How well do first-principles methods describe Lu(OH)2Cl (P21/m)?

Volume. Calculations give 11.46 Å³/atom with rev-vdW-DF2, 11.24 Å³/atom with r2SCAN+rVV10, 11.49 Å³/atom with DFT-r2SCAN, 11.39 Å³/atom with MACE-MPA-0 (machine-learned potential), 10.67 Å³/atom with DFT (LDA), 11.34 Å³/atom with r2SCAN+D4, 11.16 Å³/atom with DFT-PBEsol, 11.94 Å³/atom with DFT-PBE, 11.36 Å³/atom with PET-MAD-S 1.6 (machine-learned potential) and 11.73 Å³/atom with DFT-HSE06. Measurements give 11.46 Å³/atom (140 K, diffraction).